According to SevenNet-l3i5 (machine-learned potential), rutile SnO2 (P42/mnm) has a volume of 12.6 Å³ per atom. In experiments on SnO2 (P42/mnm), the volume is 11.97 Å³/atom (diffraction).
At the PBEsol level, TaNbW2 (P4mm) shows a volume of 16.5 Å³ per atom.
According to PBE0-1/3, In<sub>3</sub>ScCa<sub>2</sub>O<sub>8</sub> (Cm, #8) has a volume of 12.3 Å³ per atom.
At the BEEF-vdW level, Al<sub>2</sub>InZn<sub>2</sub> (I4/mmm, #139) shows a volume of 19.4 Å³ per atom.
At the PBEsol level, BiPr<sub>2</sub>O<sub>2</sub> (I4/mmm, #139) shows a volume of 20.6 Å³ per atom.
According to LDA, Co2Cu2Al (I4/mmm) has a volume of 10.7 Å³ per atom.
At the PBEsol level, FePd2Cu (I4/mmm) shows a volume of 13.2 Å³ per atom.
According to r2SCAN+D3(BJ), arsenic (As) (P2<sub>1</sub>/c, #14) has a volume of 23.4 Å³ per atom. Experiment gives As (R-3m) a volume of 21.53 Å³/atom (diffraction).
At the PBEsol level, Al<sub>5</sub>AgTi (Cm, #8) shows a volume of 16.3 Å³ per atom.
According to PBEsol, GaInHf<sub>8</sub>C<sub>4</sub>Te<sub>2</sub> (Imm2, #44) has a volume of 16.8 Å³ per atom.
According to r2SCAN, InAuLu (P-62m, #189) has a volume of 21.7 Å³ per atom.
At the SevenNet-0 (machine-learned potential) level, PbSn<sub>3</sub>La<sub>4</sub>O<sub>4</sub> (I4mm, #107) shows a volume of 24.0 Å³ per atom.
At the PBEsol level, InCuAuTi (F-43m, #216) shows a volume of 16.3 Å³ per atom.
At the r2SCAN level, AcCN<sub>2</sub>F (P2<sub>1</sub>/m, #11) shows a volume of 14.7 Å³ per atom.
At the r2SCAN level, FeZr<sub>5</sub>HfAs<sub>2</sub> (Amm2, #38) shows a volume of 19.2 Å³ per atom.
According to MACE-MPA-0 (machine-learned potential), VNb<sub>2</sub>Ta<sub>3</sub>N<sub>3</sub> (Cm, #8) has a volume of 13.2 Å³ per atom.
According to PBEsol, Sr2CuSO2 (Immm) has a volume of 17.6 Å³ per atom.
At the PBEsol level, SnGe<sub>7</sub>C<sub>2</sub> (I-4m2, #119) shows a volume of 19.0 Å³ per atom.
At the PET-OMat-S (machine-learned potential) level, In<sub>6</sub>Pd<sub>4</sub>Sr (I-42m, #121) shows a volume of 23.2 Å³ per atom.
According to PBEsol, Sn<sub>3</sub>Fe<sub>13</sub> (Pm-3m, #221) has a volume of 12.5 Å³ per atom.
At the AM05 level, InCdPS (R3m, #160) shows a volume of 25.7 Å³ per atom.
According to PBEsol, Zn<sub>2</sub>Ti<sub>3</sub>O (P4<sub>1</sub>32, #213) has a volume of 12.8 Å³ per atom.
According to BEEF-vdW, gallium(II) sulfide (GaS) (C2/m, #12) has a volume of 23.7 Å³ per atom. Experiment gives GaS (P63/mmc) a volume of 21.57 Å³/atom (diffraction).
According to HSE06, SnNa<sub>2</sub>I<sub>3</sub>Cl (Amm2, #38) has a volume of 36.7 Å³ per atom.